Simulation summary

| crystal | space group | case | functional | remark | calculated band gap [eV] | measured |
|---|---|---|---|---|---|---|
| ZrSiN2F2 | - | thin film exposing the (010) face, thickness t ≈ 7 Å (ordered-cell indices) | LDA | - | 2.69 | - |
| Li3YBi2 | P-3m1 | (10-10) surface, 4.0 Å film | PBE | - | 0.00 | - |
| GeSSe | P3m1 | free-standing 2D crystal, 1-layer-thick film | PBE+D3(BJ) | doubtful: the gap is so narrow that the bands may be crossed or inverted | 0.09 | - |
| GaInSe2 | R3m | - | PBE+D3(BJ) | - | 0.33 | - |
| NiMo3B3 | Cmcm | - | PW91 | - | 0.00 | - |
| AuGaTe2 | R3m | - | PBE | - | 0.00 | - |
| MnP-type NiSi | Pnma | - | r2SCAN | - | 0.00 | band gap 0 eV (metallic, no gap) |
| Be2SiGeAs2P2 | P1 | - | LDA | - | 0.00 | - |
| In3AlN4 | P63mc | - | HSE06 | - | 1.66 | - |
| AlInGaB3N3P3 | P3 | - | GW (G0W0@PBE) | - | 1.39 | - |
| Si3C5 | Cm | - | LDA | - | 0.27 | - |
| Ga2TeSe | Cm | free-standing 2D crystal, 1-layer-thick film | HSE06@PBE | - | 2.14 | GaTe0.5Se0.5 (alloy, monoclinic, C2/m): band gap 1.8 eV (nanostructure, photoluminescence) |